monoclinic ordered Mg<sub>0.375</sub>Zn<sub>0.625</sub>O in Pm by DFT (PBEsol) -> volume 11.9 Å3/atom
CaZnO2 in Cmmm by DFT-LDA -> volume 14.6 Å3/atom
AgNiAsCl in R3m by SevenNet-0 (machine-learned potential) (remark: doubtful: it relaxed to a cell whose proportions differ from the given one's by over 8%) -> volume 17.9 Å3/atom
cubic aluminum fluoride, biaxially strained by -1% in the (001) plane by DFT (r2SCAN) -> volume 11.4 Å3/atom; vs experimental value: unstrained AlF3 (R-3c): volume = 10.92 Å³/atom (diffraction)
ordered CuS0.25Se0.25Te0.5 in P3m1, #156 by DFT (PBE) -> volume 22.1 Å3/atom
orthorhombic TiSi<sub>2</sub>O<sub>6</sub> in C222 by BLYP -> volume 16.3 Å3/atom
Sr2ZrNbO6 in P4/mmm by DFT-LDA -> volume 13.4 Å3/atom
wurtzite BAs in P63mc by DFT (PBE) -> volume 13.9 Å3/atom; vs experimental value: BAs (F-43m): volume = 13.63 Å³/atom (diffraction)
cuprite-type silver oxide, at a pressure of 2 GPa by DFT (r2SCAN) -> volume 17.5 Å3/atom; vs experimental value: Ag2O (Pn-3m) at ambient pressure: volume = 17.50 Å³/atom (diffraction)
orthorhombic ordered Sn<sub>0.5</sub>Ge<sub>0.5</sub>O<sub>2</sub> in Pmn2<sub>1</sub>, -1% [100] uniaxial strain by DFT (PBEsol) -> volume 10.8 Å3/atom
orthorhombic ordered Sn<sub>0.5</sub>Si<sub>0.5</sub>C in Pmm2 by rev-vdW-DF2 -> volume 14.9 Å3/atom
trigonal LiCaGaAs<sub>2</sub> in P3m1, biaxially strained by -2.4% in the (0001) plane by DFT (r2SCAN) -> volume 20.6 Å3/atom